[r²SCAN] trigonal Pd₅Pt₃As₂Te₁₄ (P3̄m1): enthalpy of formation = -0.34 eV atom⁻¹
[r²SCAN+rVV10 with the RPA's correction] zinc-blende ZnTe, neutral point defect V_Zn: zinc vacancy energy E_vac with the random-phase approximation (RPA) correction = 2.87 eV
[r²SCAN] MnCo7As23S (P1) (remark: the magnetic order is undecided): magnetic moment = 0.03 μ_B/atom
[r²SCAN+rVV10] 1T-PtSe2 (P-3m1): shear modulus μ = 30 GPa, E-modulus = 75 GPa
[HSE] tetragonal BaAu₂O₄ (I4₁/a): enthalpy of formation = -1.01 eV atom⁻¹
[HSE] monoclinic Mg₆Se₅S (C2/m): theoretical E_gap = 2.79 eV
[GGA-PBEsol] orthorhombic VSeS (Imma): shear modulus μ = 39 GPa, E-modulus = 99 GPa
[r²SCAN] monoclinic NaLi₂Tl₃Cu₂In₂S₁₀ (C2), neutral point defect V_Cu, Cu-rich chemical potentials: formation energy E_f = 1.44 eV
[a Pourbaix diagram (r²SCAN, with tabulated energies of ions and oxides)] triclinic NaGdGe₃₈Se₈S₃₂ (P1̄), pH: 7: Gibbs free energy relative to the stable Pourbaix phases at 1.23 V and pH 7 = 5.37 eV atom⁻¹, dissolved plus gaseous atom fraction on an O- and H-free basis (pH = 7, E = 1.23 V) = 100 %, volume of oxygen-bearing solid decomposition products relative to the original volume at 1.23 V and pH 7 = 0.0
[r²SCAN] monoclinic KNa₁₁BiNb₃O₁₆ (Cm), (110) facet (remark: may be polar): surface energy = 0.95 J/m^2
[RPBE] Pd5Sb (Cmmm), (131) surface, slab: large: RPBE ΔE_ads(*H) = -0.39 eV, RPBE ΔE_ads(*S) = -1.08 eV, RPBE adsorption energy difference E_ads(H) − E_ads(S) = 0.69 eV
[r²SCAN] orthorhombic Ti₃CuO (Cmcm): shear modulus μ = 94 GPa, E-modulus = 239 GPa
[r²SCAN] kotoite (Mg₃(BO₃)₂): V/N = 9.3 Å^3/atom [observed: volume = 9.29 Å³/atom (diffraction)]
[r²SCAN+rVV10] monoclinic As₂O₅ (C2/c), (110) facet: IP = 9.48 eV
[r²SCAN] antiperovskite Sc₃InN (Pm3̄m), (100) facet: surface energy = 1.46 J/m^2
[r²SCAN] Al3GeSe2 (P3m1), (0001) surface: surface energy = 0.03 J/m^2